First-principles data

PBEsol predicts that the (111) surface of AuBi2 (Fm-3m) (4.1 Å film) has a calculated electronic band gap of 0.00 eV.
PBE gives cubic CoFe14Pd (Pm-3m, No. 221) a calculated electronic band gap of 0.00 eV.
HSE06 predicts that the tetragonal MgNbO6Ta(001) surface (P-421m, No. 113) (thickness t = 9.2 Å) has a calculated electronic band gap of 3.31 eV.
PBE+D3(BJ) predicts that rhombohedral In2SSe (R3m, No. 160) has a calculated electronic band gap of 0.50 eV.
HSEsol predicts that a sheet of TaReS4 (Pm) (3 layers) has a calculated electronic band gap of 1.25 eV.
PW91 predicts that the trigonal Al2NP(11-20) surface (P3m1, No. 156) (thickness t = 5.2 Å) has a calculated electronic band gap of 1.41 eV.
TPSS gives tetragonal Pb2SSe (P4/mmm, No. 123) a calculated electronic band gap of 0.33 eV. In the lab, PbS0.5Se0.5 (alloy, Fm-3m) shows a band gap of 0.33 eV (300 K).
LDA gives Mg4SiGe3N8 (P1) a calculated electronic band gap of 3.35 eV.
PBE predicts that tetragonal BeSe2Zn (I-42d, No. 122) has a calculated electronic band gap of 2.41 eV.
HSE06 predicts that a (100)-oriented film of O4TiZr (≈8 Å thick, O → Se substitution at the outermost O sites) has a calculated electronic band gap of 3.83 eV.
PBE0 gives InGaZnO4 (Imma) a calculated electronic band gap of 4.05 eV. As measured, InGaZnO4 (R-3m) has a band gap of 3.5 eV (single crystal).
HSE06@PBE gives a sheet of ZnSiCl6 a calculated electronic band gap of 5.34 eV.
LDA gives the (111) surface of L12 PtNi3 (Pm-3m) (4.2 Å film) a calculated electronic band gap of 0.00 eV.
PBE0@PBE gives the orthorhombic O5Ta2(110) surface (Cmmm, No. 65) (thickness t = 7.3 Å) a calculated electronic band gap of 5.31 eV. Experimentally, bulk O5Ta2 (phase not stated) has a band gap of 4.0 eV.
PBE gives a (001) film of Co (about 9 Å thick, with Ru for the outermost Co) a calculated electronic band gap of 0.00 eV.
r2SCAN predicts that the orthorhombic TaW(100) surface (Cmmm, No. 65) (thickness t = 4.9 Å) has a calculated electronic band gap of 0.00 eV.